According to r2SCAN meta-GGA, Ge1 Mn7 (Fm-3m) has an E_f of 0.10 eV/atom.
At the PET-OMat-S (machine-learned potential) level, Al1 Nb1 W6 (R-3m) shows an E_f of 0.03 eV/atom.
According to DFT (PBEsol), Ag2 Al2 Y1 (I4/mmm) has an E_f of -0.33 eV/atom.
According to HSE06 hybrid DFT, Al3 Nb1 Ru3 Ti1 (Pmm2) (remark: doubtful: it includes the strain energy of another functional's geometry) has an E_f of -0.53 eV/atom.
According to SevenNet-l3i5 (machine-learned potential), Ni1 Pd2 Si4 (R-3m) has an E_f of -0.37 eV/atom.
At the vdW-DF-cx level, La4 S1 Sb1 Se2 (Fmmm) (remark: doubtful: it includes the strain energy of another functional's geometry) shows an E_f of -1.91 eV/atom.
According to HSE06 hybrid DFT, Cu1 In1 Pd4 (F-43m) (remark: doubtful: it includes the strain energy of another functional's geometry) has an E_f of -0.11 eV/atom.
At the DFT-LDA level, PbCdSe2 (Pmc21) (remark: doubtful: it includes the strain energy of another functional's geometry) shows an E_f of -0.37 eV/atom.
According to OFR2, Al3 Ir8 Mg4 Si1 (Pm-3m) (remark: doubtful: it includes the strain energy of another functional's geometry) has an E_f of -0.69 eV/atom.
According to SevenNet-l3i5 (machine-learned potential), N3 W1 Y1 (P21/m) has an E_f of -1.04 eV/atom.
At the HSE06 hybrid DFT level, S1 Se2 Zn3 (P3m1) (remark: doubtful: it includes the strain energy of another functional's geometry) shows an E_f of -0.88 eV/atom.
At the HSE06 hybrid DFT level, Cu3NbSe3Te (R3m) shows an E_f of -0.61 eV/atom.
In experiments on NaHSe (phase not stated), the formation enthalpy is -27.8 kcal/mol (298 K). At the RPA@r²SCAN level, sodium hydrogen selenide (NaHSe) (P4/nmm) (remark: doubtful: it includes the strain energy of another functional's geometry) shows an E_f of -0.70 eV/atom.
At the SevenNet-0 (machine-learned potential) level, Bi2 K1 Na1 O12 Ti4 (Amm2) shows an E_f of -2.48 eV/atom.
At the BLYP level, Ag4 Ca2 Ga3 Mg1 (P-4m2) (remark: doubtful: it includes the strain energy of another functional's geometry) shows an E_f of -0.31 eV/atom.
At the r²SCAN+D3(BJ) level, Pt3 S4 Se6 V2 (P3m1) (remark: doubtful: it includes the strain energy of another functional's geometry) shows an E_f of -0.62 eV/atom.
According to SevenNet-l3i5 (machine-learned potential), Br2 I4 Rb2 W1 (I4/mmm) has an E_f of -0.95 eV/atom.
According to r²SCAN+D3(BJ), Mo3 S3 Se2 Te1 (P3m1) has an E_f of -0.81 eV/atom.
At the SOGGA level, Ni1 Si1 V1 (Pnma) shows an E_f of -0.69 eV/atom.
According to MACE-MPA-0 (machine-learned potential), Ag1 C2 Ge1 Mo4 (P-6m2) has an E_f of 0.00 eV/atom.
According to DFT (PBEsol), Cd1 Co6 Si3 Zn2 (Cmmm) has an E_f of -0.37 eV/atom.
At the MACE-MPA-0 (machine-learned potential) level, Ge1 Pd2 Si1 (Pmc21) shows an E_f of -0.49 eV/atom.
According to r2SCAN meta-GGA, La8 S1 Se1 Te4 W2 (C2/m) has an E_f of -1.15 eV/atom.
At the SevenNet-l3i5 (machine-learned potential) level, V6NiSn (Pm-3) shows an E_f of -0.06 eV/atom.
According to HSE06 hybrid DFT, Au2 Ga2 Ni3 (R-3m) has an E_f of -0.21 eV/atom.
According to vdW-DF3-opt1, Mg2 Rh2 Sn1 (P-3m1) has an E_f of -0.45 eV/atom.
At the PET-OMat-S (machine-learned potential) level, Sr4MgS5 (I4/mmm) shows an E_f of -1.94 eV/atom.
In the lab, LaFeO3 (Pnma) shows a formation enthalpy of -1374 kJ/mol (298 K). At the r2SCAN meta-GGA level, lanthanum ferrite (LaFeO3) (R-3c) (remark: doubtful) shows an E_f of -2.76 eV/atom.
At the rev-vdW-DF2 level, Ag1 Ga1 S1 Te1 (R3m) shows an E_f of -0.15 eV/atom.
At the DFT (PBEsol) level, As1 Ir1 Zr1 (P-43m) shows an E_f of -0.52 eV/atom.
At the DFT-LDA level, Cd3 S4 Se2 Zn3 (C2/m) (remark: doubtful: it includes the strain energy of another functional's geometry) shows an E_f of -0.52 eV/atom.
At the DFT-LDA level, Ca1 Ga1 In1 Mg5 (C2/c) shows an E_f of -0.18 eV/atom.